First-principles data

crystal  symmetry  case  theory  remark  result  measured
Cd2PCl(11-20) surface  P3m1, #156  slab thickness = 4.3 Å  DFT-PBEsol  -  calculated electronic band gap 2.0 eV  -
Si2CGe(11-20) surface  R3m, #160  slab thickness = 8.4 Å  DFT-PBEsol  -  density of electronic states g(E) within roughly 0.2 eV on either side of the Fermi level 0.285 states/eV per atom  -
CeBaNaAsO6  F-43m, #216  neutral Ce-on-Ba antisite defect (Ce_Ba), 40-atom host supercell  DFT-PBEsol  -  maximum local spin moment 0.822 Bohr magnetons  -
indium aluminum arsenide In2AlAs3  P3m1, #156  (11-20)-oriented surface, slab thickness = 6.4 Å  hybrid DFT (HSE06)  -  electron affinity 4.4 eV  -
α-Bi2Se3  -  sheet, 1 ML  HSE06@PBE  -  ionisation energy 6.3 eV  -
titanium bismuth iron oxide TiBiFe2O6  R3, #146  -  DFT-PBEsol  not the ground state; doubtful  density of electronic states g(E) within roughly 0.4 eV on either side of the Fermi level 0.467 states/eV per atom; degree of spin polarisation around E_F -80.90 %  -
magnesium carbide MgC2  I4/mmm, #139  P on the C site (P_C), substituted fraction x = 1/16  DFT-PBE  doubtful  net spin magnetization integrated over the cell 0.248 Bohr magnetons; maximum local spin moment 0.024 Bohr magnetons  -
magnesium zinc oxide MgZnO2  R3m, #160  (11-20)-oriented surface, slab thickness = 6.5 Å  PBEsol+D3  -  ionisation energy 5.6 eV  -
Pd  Fm-3m  -  DFT-PBE  -  density of electronic states g(E) within roughly 0.2 eV on either side of the Fermi level 2.249 states/eV per atom; mean carrier speed at the Fermi energy 2.744 10⁵ m/s  -
cesium rubidium fluoride Cs3RbF4  Pm-3m, #221  neutral missing F atom (V_F) (next to 6 Cs), 32-atom host supercell  r2SCAN+D3(BJ)  -  net spin magnetization integrated over the cell 1 Bohr magnetons; maximum local spin moment 0.023 Bohr magnetons  -
Mo-Fe compound Mo2Fe  Fmmm, #69  -  vdW-DF2  -  density of electronic states g(E) within roughly 0.2 eV on either side of the Fermi level 0.709 states/eV per atom; mean carrier speed at the Fermi energy 5.334 10⁵ m/s; degree of spin polarisation around E_F 8.71 %; maximum local spin moment 2.233 Bohr magnetons  -
CuPt-ordered Ga2PAs(11-20) surface  R3m, #160  slab thickness = 5.9 Å  DFT (r2SCAN)  -  mean nearest-neighbour distance 2.364 Å; film thickness (nucleus to nucleus) 4.486 Å; minimum interatomic distance 2.318 Å  -
Ta-W-Ag compound TaW3Ag  Cm, #8  (010)-oriented surface, slab thickness = 4.6 Å  DFT-PBE  -  E_surf 2.3 J m⁻²  -
Zr3S2Se4  R3  As substituting for S (site 2 of 2), 1 in 8  r2SCAN+D3(BJ)-ATM  doubtful  ΔE_sub 2.8 eV  -
Ge2Si3  P-1, #2  As on the Si site (As_Si) (next to 3 Ge and 1 Si), substituted fraction x = 1/18  PET-MAD-S 1.6 (machine-learned potential)  -  ΔE_sub 0.3 eV  -
face-centered tetragonal In  -  -  PBEsol+D3(BJ)+SOC  -  calculated electronic band gap 0.0 eV  band gap = 0 eV (a metal, no gap)
W-Mo compound WMo2  Fmmm, #69  (001)-oriented surface, slab thickness = 20.2 Å  rev-vdW-DF2  -  E_surf 3.1 J m⁻²  -
In5P2As2Sb(100) surface  Imm2, #44  slab thickness = 8.7 Å  DFT-PBE  -  E_surf 0.4 J m⁻²  -
Co-Al compound Co2Al5  C2/m, #12  -  PET-MAD-S 1.6 (machine-learned potential)  -  atomic volume 13 Å³/atom  Co2Al5 (P63/mmc): volume = 13.67 Å³/atom (diffraction)
4H-CdI2  -  sheet, N = 3 layers  SevenNet-0+D3(BJ) (machine-learned potential)  -  energy of cleavage 0.2 J m⁻²  -
zirconium molybdenum nitride ZrMoN2  P-6m2, #187  neutral interstitial C atom (C_i), 32 atoms per supercell, pure elements as reference  DFT (LDA)  doubtful: it includes the strain energy of another functional's geometry  defect formation energy 1.3 eV  -
rock-salt PbSe  Fm-3m  -  r2SCAN+SOC  doubtful: it includes the strain energy of another functional's geometry  ΔE_f -0.6 eV atom⁻¹  formation enthalpy = -24.6 kcal/mol (298 K)
RuP  Pnma  (100) surface, 11.0 Å film  DFT (r2SCAN)  -  workfunction 5.0 eV  -
hexagonal HfB2  -  neutral missing Hf atom (V_Hf), 24-atom simulation cell, B-rich chemical potentials  DFT-PBEsol  doubtful: it includes the strain energy of another functional's geometry  defect formation energy 2.6 eV  -